According to DFT-PBEsol, ordered Mg₀.₅Zn₀.₅O [P3m1] (P3m1 ordered phase, 33% dissimilar pairs) has a mean atomic volume of 11.8 A^3/atom.

According to DFT-PBE, PtGe₂ (platinum digermanide) [Pnnm] (-1% equibiaxial strain in (100)) has a cell length a of 5.885 Å, a lattice parameter b of 6.219 Å, a c of 2.950 Å, a crystallographic density Dx of 10.47 g/cm³, an average nearest-neighbor distance ⟨dNN⟩ of 2.523 Å and a d_min(Pt–first shell) of 2.523 Å. Experiment gives PtGe2 (Pnnm) a = 5.779, b = 6.197, c = 2.914 Å (diffraction, on the paper's own axes).

According to DFT-PBE, InGaAl₂S₆ [R3] has a hole effective mass mh* harmonically averaged over directions of 0.655 m0.

According to hybrid DFT (HSE06), γ-copper(I) iodide has a computed direct gap Eg,dir of 2.642 eV. Measurements on it find a band gap of 2.95 eV.

At the DFT-PBEsol level, Ti₃Cr₃Al₂C₄ [P-3m1] (constrained to the Ti₃Ta₃Al₂C₄ lattice) shows an average nearest-neighbor distance ⟨dNN⟩ of 2.201 Å and a mean first-shell distance at the Cr site of 2.059 Å.

At the DFT (LDA) level, chalcopyrite copper indium telluride shows a mean atomic volume of 28.4 A^3/atom. Experimentally, it has a volume of 29.33 Å³/atom (diffraction).

According to DFT-PBEsol, Na₂MnO₃ [C2/m] (remark: not the ground state) has a maximum site-projected spin moment of 2.491 μ_B.

According to DFT-PBEsol, LiSbS₂ [C2/c] (+0.5% equibiaxial strain in (100)) has a mean atomic volume of 19.8 A^3/atom.

According to HSE06@PBE, ferroelectric sodium nitrite (+1% [010] uniaxial strain) has a computed electronic band gap of 4.42 eV. In experiments on unstrained NaNO2 (Imm2), the optical gap is 3.14 eV (293 K).

According to DFT (r2SCAN), CdSn₅S₆ [Pm] (-1.5% equibiaxial strain in (010)) has a hole effective mass mh* harmonically averaged over directions of 0.283 m0.

At the DFT (LDA) level, Y₂InN₃ [P-3m1] shows a G_Hill of 101.6 GPa, a Young's modulus (Voigt–Reuss–Hill average) of 257.2 GPa, a C11 of 348.3 GPa, a C12 of 111.9 GPa and a C13 of 100.3 GPa.

At the DFT-PBE level, B27 titanium monosilicide (+3% [001] uniaxial strain) (remark: without LO-TO splitting) shows a highest Γ-point phonon frequency of 443 cm^-1.

At the rev-vdW-DF2 level, ZrPtSe4 [P2/m] (at 1 GPa) (remark: doubtful: the gap is so narrow that the bands may be crossed or inverted) shows a computed direct gap Eg,dir of 0.431 eV.

At the DFT-PBEsol level, YVAs₂ [P4/mmm] (+3% equibiaxial strain in (001)) shows a strain component in the direction normal to (001) of -0.587 %.

According to PET-OMat-S (machine-learned potential), TiFeO4 [C222] (+1.5% uniaxial strain along [110]) has a mean atomic volume of 11.7 A^3/atom.

According to PET-OMat-S (machine-learned potential), TiMoN₂ [P6₃/mmc] (-2% equibiaxial strain in (0001)) has a mean atomic volume of 9.5 A^3/atom.

At the GFN1-xTB (tight binding) level, TiMo2SnS8 [C2/m] (+2.25% uniaxial strain along [100], other dimensions held) (remark: doubtful: it relaxed to a cell whose proportions differ from the given one's by over 8%) shows a density of states within about 0.4 eV of the Fermi energy of 0.696 states/eV per atom, an E(ε) − E(0) of 2.023 meV per atom and a uniaxial tensile stress (negative in compression) of 1.181 GPa.

At the PET-OMat-S (machine-learned potential) level, ErTiC₄ [Pmmm] shows a B0 of 183 GPa.

According to DFT-PBEsol, ordered In₀.₆₂₅Ga₀.₃₇₅ [Pmmm] has a formation energy of 0.04 eV atom⁻¹.

According to PBE+D3(BJ), InGa₂Al₂Sb₅ [Imm2] (-2% equibiaxial strain in (100)) has an E(ε) − E(0) of 7.919 meV per atom and an average in-plane normal stress (+ tensile, − compressive) of -2.142 GPa.

At the PET-OMat-S+D3(BJ) (machine-learned potential) level, WSTe [P-6m2] shows a mean atomic volume of 20.7 A^3/atom.

According to DFT-PBEsol, ZrTiN₂O [Cm] (-0.8% [100] uniaxial strain) has an E(ε) − E(0) of 0.386 meV per atom and a uniaxial tensile stress (negative in compression) of -1.313 GPa.

At the DFT-PBE level, MnCoF₄ [Cmm2] (-1.6% [010] uniaxial strain) shows a cell length a of 6.823 Å, a lattice parameter b of 6.726 Å, a c of 3.301 Å, a crystallographic density Dx of 4.163 g/cm³, an average nearest-neighbor distance ⟨dNN⟩ of 2.055 Å and a d_min(Mn–first shell) of 2.086 Å.

According to DFT-PBEsol, ordered Ga₀.₇₅Al₀.₂₅As [P3m1] has a mean atomic volume of 22.7 A^3/atom.

According to PBE+D3, CdI2-type tin diselenide has a mean atomic volume of 26.5 A^3/atom. As measured, SnSe2 (P-3m1) has a volume of 25.64 Å³/atom (diffraction).

According to PET-OMAD-S+D3(BJ) (machine-learned potential), ordered Sc₀.₇₅In₀.₂₅N [C2/m] has a mean atomic volume of 11.2 A^3/atom.

According to DFT (LDA), NaNCO [R3m] (+0.8% [0001] uniaxial strain) has an E(ε) − E(0) of 0.221 meV per atom and a uniaxial tensile stress (negative in compression) of 0.736 GPa.

At the PET-OMat-S (machine-learned potential) level, MgCdSnGeO6 [R3] shows a mean atomic volume of 11.4 A^3/atom.

At the r²SCAN+D3(BJ) level, Hf4ZrSe10 [P-3m1] (-2.4% biaxial strain in the (0001) plane, other dimensions held) shows an E(ε) − E(0) of 14.77 meV per atom and an average in-plane normal stress (+ tensile, − compressive) of -4.023 GPa.

According to PBE0@PBE, LuSi₂TaO₈ [I-4m2] (constrained to the LaSi₂TaO₈ lattice) has a computed electronic band gap of 5.90 eV.

At the DFT-PBEsol level, Cd₃Zn₃SSe₅ [P3m1] (remark: without LO-TO splitting) shows a highest Γ-point phonon frequency of 314 cm^-1.

At the r²SCAN+D3(BJ) level, In₄Al₃GaSe₁₂ [R3] shows a mean atomic volume of 22.8 A^3/atom.